Task: estimate the DFT (r2SCAN) result for NaCl-type thorium mononitride.
Answer: E_form -1.73 eV atom⁻¹
As measured, ThN (Fm-3m) has a formation enthalpy of -391.2 kJ/mol (298.15 K, National Bureau of Standards selected value).

Task: estimate the hybrid DFT (HSE06) result for Cr8 Fe3 Mg1 O16 (P-4m2, tetragonal) (remark: the magnetic order is undecided).
Answer: max. atomic moment 3.33 μ_B, volume magnetization μ_0M 0.00 T and energy of the lowest non-ferromagnetic order relative to the ferromagnetic state -41 meV per magnetic atom

Task: estimate the DFT (r2SCAN) result for Cu3 Ir1 Y4 (Pmm2, orthorhombic).
Answer: modulus of rigidity 25 GPa and Young's modulus of elasticity 68 GPa

Q: What does DD-r2SCANH with spin-orbit coupling give for Ga3 N5 Sr3 (P-1, triclinic)?
A: The theoretical band gap is 3.02 eV.

Q: What does r2SCAN+rVV10 give for In1 K3 Sb2 (Ibam, orthorhombic)?
A: The ρ is 3.39 g/cm3, the energy relative to competing phases is -9 meV/atom and the E_coh per atom is 2.40 eV atom⁻¹.

Task: estimate the DFT (r2SCAN) result for Nd1 O6 Sr2 Ta1 (P21/c, monoclinic).
Answer: ρ 6.70 g/cm3 and energy relative to competing phases -7 meV/atom

Task: estimate the DFT (PBEsol) result for C1 Ga1 Ta3 (Cmcm, orthorhombic).
Answer: cell volume per atom 14.4 Å3/atom

Task: estimate the OFR2 result for CsCl-type MnZn.
Answer: ρ 7.22 g/cm3 and electronic density of states at the Fermi level N(E_F) 0.45 per eV per atom

Task: estimate the hybrid DFT (HSE06) result for B7 C1 Fe8 Li16 O32 (C2, monoclinic).
Answer: theoretical band gap 1.52 eV

Q: What does r2SCAN+rVV10 give for the (100) surface of SrAu2Bi4 (P42/mnm)?
A: The work function is 3.57 eV.

Task: estimate the G₀W₀@r2SCAN result for Al1 Sb1 Te1 Zn1 (Pmm2, orthorhombic).
Answer: theoretical G0W0 band gap 1.61 eV

Q: What does DFT (r2SCAN) give for the (211) surface of Ta3Zn3N (Fd-3m)?
A: The surface energy per unit area is 2.26 J/m².

Task: estimate the DFT (r2SCAN) result for N5 Ti1 Y4 (Immm, orthorhombic).
Answer: net magnetic moment μ 0.00 Bohr magnetons per atom

Q: What does DFT (r2SCAN) give for the Ba2 Ga1 Zn1 (10-2) surface (P21/m, monoclinic)?
A: The work function is 2.34 eV.

Q: What does r2SCAN+rVV10 give for CuSn3Ge8Te12 (Cm)?
A: The E_form is -0.07 eV atom⁻¹.

Task: estimate the DFT (r2SCAN) result for SmAgO2 (R-3m) (remark: 4f moments left out).
Answer: net magnetic moment μ 0.00 Bohr magnetons per atom